Simulation summary

| Crystal | Space group | Method | Remark | Result | measured |
|---|---|---|---|---|---|
| Hg2Cd2ZnTe5 | I-4m2 | r2SCAN+rVV10 | - | lattice thermal conductivity along a at 300 K by the Boltzmann equation in r2SCAN 0.86 W/(m K); lattice thermal conductivity along b at 300 K by the Boltzmann equation in r2SCAN 0.86 W/(m K); lattice thermal conductivity along c at 300 K by the Boltzmann equation in r2SCAN 0.52 W/(m K); free path beyond which half of the heat is carried at 300 K by the Boltzmann equation in r2SCAN 7.6 nm; mean lattice thermal conductivity with one isotope of each element at 300 K by the Boltzmann equation in r2SCAN 0.76 W/(m K); share of the heat-carrying phonons' scattering that is by four-phonon collisions at 300 K by the Boltzmann equation in r2SCAN 37.9 % | - |
| orthorhombic ZnAl2GeSb4 | P2221 | r2SCAN+rVV10 | - | lattice thermal conductivity along a at 300 K by the Boltzmann equation in r2SCAN 22.49 W/(m K); lattice thermal conductivity along b at 300 K by the Boltzmann equation in r2SCAN 20.76 W/(m K); lattice thermal conductivity along c at 300 K by the Boltzmann equation in r2SCAN 24.30 W/(m K); free path beyond which half of the heat is carried at 300 K by the Boltzmann equation in r2SCAN 613.4 nm; mean lattice thermal conductivity with one isotope of each element at 300 K by the Boltzmann equation in r2SCAN 23.06 W/(m K); share of the heat-carrying phonons' scattering that is by four-phonon collisions at 300 K by the Boltzmann equation in r2SCAN 14.6 % | - |
| LaNiAsO6 | P-6c2 | r²SCAN | - | lattice thermal conductivity along a at 300 K by the Boltzmann equation in r2SCAN 15.92 W/(m K); lattice thermal conductivity along b at 300 K by the Boltzmann equation in r2SCAN 15.92 W/(m K); lattice thermal conductivity along c at 300 K by the Boltzmann equation in r2SCAN 12.77 W/(m K); free path beyond which half of the heat is carried at 300 K by the Boltzmann equation in r2SCAN 41.3 nm; mean lattice thermal conductivity with one isotope of each element at 300 K by the Boltzmann equation in r2SCAN 14.97 W/(m K); share of the heat-carrying phonons' scattering that is by four-phonon collisions at 300 K by the Boltzmann equation in r2SCAN 3.1 % | - |
| orthorhombic Y2Pt2O7 | Pnma | r²SCAN | - | lattice thermal conductivity along a at 300 K by the Boltzmann equation in r2SCAN 5.57 W/(m K); lattice thermal conductivity along b at 300 K by the Boltzmann equation in r2SCAN 6.65 W/(m K); lattice thermal conductivity along c at 300 K by the Boltzmann equation in r2SCAN 5.60 W/(m K); free path beyond which half of the heat is carried at 300 K by the Boltzmann equation in r2SCAN 92.5 nm; mean lattice thermal conductivity with one isotope of each element at 300 K by the Boltzmann equation in r2SCAN 5.96 W/(m K); share of the heat-carrying phonons' scattering that is by four-phonon collisions at 300 K by the Boltzmann equation in r2SCAN 8.0 % | - |
| rhombohedral Ge4Te3Se | R-3m | r2SCAN+rVV10 | - | lattice thermal conductivity along a at 300 K by the Boltzmann equation in r2SCAN 4.58 W/(m K); lattice thermal conductivity along b at 300 K by the Boltzmann equation in r2SCAN 4.58 W/(m K); lattice thermal conductivity along c at 300 K by the Boltzmann equation in r2SCAN 0.67 W/(m K); free path beyond which half of the heat is carried at 300 K by the Boltzmann equation in r2SCAN 40.7 nm; mean lattice thermal conductivity with one isotope of each element at 300 K by the Boltzmann equation in r2SCAN 3.32 W/(m K); share of the heat-carrying phonons' scattering that is by four-phonon collisions at 300 K by the Boltzmann equation in r2SCAN 7.0 % | - |
| monoclinic Sr3SnI2 | C2/c | r2SCAN+rVV10 | - | lattice thermal conductivity along a at 300 K by the Boltzmann equation in r2SCAN 0.78 W/(m K); lattice thermal conductivity along b at 300 K by the Boltzmann equation in r2SCAN 0.95 W/(m K); lattice thermal conductivity along c at 300 K by the Boltzmann equation in r2SCAN 0.94 W/(m K); free path beyond which half of the heat is carried at 300 K by the Boltzmann equation in r2SCAN 13.8 nm; mean lattice thermal conductivity with one isotope of each element at 300 K by the Boltzmann equation in r2SCAN 0.93 W/(m K); share of the heat-carrying phonons' scattering that is by four-phonon collisions at 300 K by the Boltzmann equation in r2SCAN 21.6 % | - |
| hexagonal WSe2 | P63/mmc | r2SCAN+rVV10 | - | lattice thermal conductivity along a at 300 K by the Boltzmann equation in r2SCAN 57.58 W/(m K); lattice thermal conductivity along b at 300 K by the Boltzmann equation in r2SCAN 57.58 W/(m K); lattice thermal conductivity along c at 300 K by the Boltzmann equation in r2SCAN 2.67 W/(m K); free path beyond which half of the heat is carried at 300 K by the Boltzmann equation in r2SCAN 149.5 nm; mean lattice thermal conductivity with one isotope of each element at 300 K by the Boltzmann equation in r2SCAN 42.28 W/(m K); share of the heat-carrying phonons' scattering that is by four-phonon collisions at 300 K by the Boltzmann equation in r2SCAN 2.2 % | thermal conductivity 40 W/(m K) (in the basal plane, 295 K, time-domain thermoreflectance), thermal conductivity 2 W/(m K) (along c, bulk) |
| chalcopyrite BeSnAs2 | - | r²SCAN | - | lattice thermal conductivity along a at 300 K by the Boltzmann equation in r2SCAN 26.69 W/(m K); lattice thermal conductivity along b at 300 K by the Boltzmann equation in r2SCAN 26.69 W/(m K); lattice thermal conductivity along c at 300 K by the Boltzmann equation in r2SCAN 24.05 W/(m K); free path beyond which half of the heat is carried at 300 K by the Boltzmann equation in r2SCAN 237.0 nm; mean lattice thermal conductivity with one isotope of each element at 300 K by the Boltzmann equation in r2SCAN 27.64 W/(m K); share of the heat-carrying phonons' scattering that is by four-phonon collisions at 300 K by the Boltzmann equation in r2SCAN 7.5 % | - |
| tetragonal PtSe | P42/mmc | r²SCAN | - | lattice thermal conductivity along a at 300 K by the Boltzmann equation in r2SCAN 39.62 W/(m K); lattice thermal conductivity along b at 300 K by the Boltzmann equation in r2SCAN 39.62 W/(m K); lattice thermal conductivity along c at 300 K by the Boltzmann equation in r2SCAN 34.49 W/(m K); free path beyond which half of the heat is carried at 300 K by the Boltzmann equation in r2SCAN 180.0 nm; mean lattice thermal conductivity with one isotope of each element at 300 K by the Boltzmann equation in r2SCAN 38.91 W/(m K); share of the heat-carrying phonons' scattering that is by four-phonon collisions at 300 K by the Boltzmann equation in r2SCAN 8.8 % | - |
| Tl2BaSnTe4 | I-42d | r2SCAN+rVV10 | without scattering by electrons; metallic, and in good metals electrons carry most of the heat; the lattice part leaves out scattering by electrons, so may be too high | lattice thermal conductivity along a at 300 K by the Boltzmann equation in r2SCAN 0.35 W/(m K); lattice thermal conductivity along b at 300 K by the Boltzmann equation in r2SCAN 0.35 W/(m K); lattice thermal conductivity along c at 300 K by the Boltzmann equation in r2SCAN 0.47 W/(m K); mean lattice thermal conductivity with one isotope of each element at 300 K by the Boltzmann equation in r2SCAN 0.39 W/(m K); lattice thermal conductivity in its best direction at 300 K by the Boltzmann equation in r2SCAN 0.47 W/(m K) | - |
| Hf(TeO3)2 | P21/c | r2SCAN+rVV10 | - | lattice thermal conductivity along a at 300 K by the Boltzmann equation in r2SCAN 1.96 W/(m K); lattice thermal conductivity along b at 300 K by the Boltzmann equation in r2SCAN 1.89 W/(m K); lattice thermal conductivity along c at 300 K by the Boltzmann equation in r2SCAN 1.48 W/(m K); free path beyond which half of the heat is carried at 300 K by the Boltzmann equation in r2SCAN 20.6 nm; mean lattice thermal conductivity with one isotope of each element at 300 K by the Boltzmann equation in r2SCAN 1.79 W/(m K); share of the heat-carrying phonons' scattering that is by four-phonon collisions at 300 K by the Boltzmann equation in r2SCAN 11.0 % | - |
| monoclinic ZnAs2 | - | r²SCAN | - | lattice thermal conductivity along a at 300 K by the Boltzmann equation in r2SCAN 9.68 W/(m K); lattice thermal conductivity along b at 300 K by the Boltzmann equation in r2SCAN 9.36 W/(m K); lattice thermal conductivity along c at 300 K by the Boltzmann equation in r2SCAN 12.29 W/(m K); free path beyond which half of the heat is carried at 300 K by the Boltzmann equation in r2SCAN 195.1 nm; mean lattice thermal conductivity with one isotope of each element at 300 K by the Boltzmann equation in r2SCAN 10.53 W/(m K); share of the heat-carrying phonons' scattering that is by four-phonon collisions at 300 K by the Boltzmann equation in r2SCAN 6.9 % | - |